delafossite AgFeO2 (R-3m): theory against experiment

Volume. Calculations give 12.48 Å³/atom with r2SCAN+U, 12.37 Å³/atom with r²SCAN, 12.35 Å³/atom with r2SCANh, 12.49 Å³/atom with HSE06, 12.34 Å³/atom with r2SCAN+U+rVV10, 12.23 Å³/atom with r2SCAN+rVV10 and 12.66 Å³/atom with PBE. In the lab it is 12.39 Å³/atom (diffraction).

Band gap. Calculations give 1.57 eV with r2SCAN+U, 1.49 eV with r2SCAN+U+rVV10, 0.22 eV with PBE, 2.05 eV with GW (G0W0 from r2SCAN), 0.93 eV with r²SCAN, 0.91 eV with r2SCAN+rVV10, 2.37 eV with HSE06 and 2.04 eV with r2SCANh. Experiment gives 1.82 eV (optical gap, 3-layer polytype, powder, diffuse reflectance).

Density. Calculations give 6.51 g/cm³ with r2SCAN+U, 6.58 g/cm³ with r2SCAN+U+rVV10, 6.51 g/cm³ with HSE06, 6.65 g/cm³ with r2SCAN+rVV10, 6.58 g/cm³ with r2SCANh, 6.57 g/cm³ with r²SCAN and 6.42 g/cm³ with PBE. Experiment gives 6.39 g/cm³ (delafossite, single crystal, Berman balance in toluene).

Curie-Weiss temperature. Calculations give -56 K with r2SCAN+U. Experiment gives -139 K (from the magnetic susceptibility, on a polycrystal).

Highest zone-center phonon (calculated without LO-TO splitting). Calculations give 633 cm⁻¹ with r2SCAN+U. In the lab it is 645 cm⁻¹ (3R delafossite, single crystal, 300 K, Raman spectroscopy).